Simulation summary

When NbC (Fm-3m) is measured, the volume is 11.16 Å³/atom (diffraction). Within LDA, NbC (P6_3/mmc, no. 194) is found to have a volume per atom of 10.9 Å^3/atom.
Experiment gives unstrained InF3 (R-3c) a volume of 15.19 Å³/atom (diffraction). Within MACE-MPA-0+D3(BJ) (machine-learned potential), InF3 (Pm-3m, no. 221) ((110) plane strained biaxially by -3%) is found to have a volume per atom of 17.9 Å^3/atom.
Li6SiMoO8 (Pm, no. 6) ((001) plane strained biaxially by +1.5%) was studied in PET-OMAD-S (machine-learned potential), where its volume per atom equals 10.7 Å^3/atom.
ordered Cd0.5Hg0.5Te (P3m1, no. 156) was studied in PET-OMat-S (machine-learned potential), where its volume per atom equals 36.7 Å^3/atom.
MnZn5O6 (P3m1, no. 156) (+1.5% uniaxial strain parallel to [11-20]) was studied in PET-OMat-S (machine-learned potential), where its volume per atom equals 12.8 Å^3/atom.
InGa2PBi2 (I-4m2, no. 119) was studied in PET-OMAD-S (machine-learned potential), where its volume per atom equals 29.1 Å^3/atom.
Within MACE-MPA-0 (machine-learned potential), Ba2LaAg5Te6 (C2/m) is found to have a volume per atom of 31.9 Å^3/atom.
ordered Ta0.5Nb0.5S2 (P-6m2, no. 187) ((0001) plane strained biaxially by +1.6%) was studied in rev-vdW-DF2, where its volume per atom equals 19.3 Å^3/atom.
Within PET-OMat-S (machine-learned potential), TiAl (P-6m2) (-0.8% biaxial strain in the (11-20) plane) is found to have a volume per atom of 16.5 Å^3/atom.
AsGa2AlN4 (P-4m2, no. 115) (under 6 GPa pressure) was studied in PBE, where its volume per atom equals 12.2 Å^3/atom.
Measurements on CaH2 (Pnma) find a volume of 12.23 Å³/atom (293 K, diffraction). Within PBE+D3(BJ), cotunnite-type CaH2 (Pnma, no. 62) is found to have a volume per atom of 11.3 Å^3/atom.
Within CHGNet 0.3.0 (machine-learned potential), Nb2VN3 (Cm) (+2% uniaxial strain along [001]) is found to have a volume per atom of 10.4 Å^3/atom.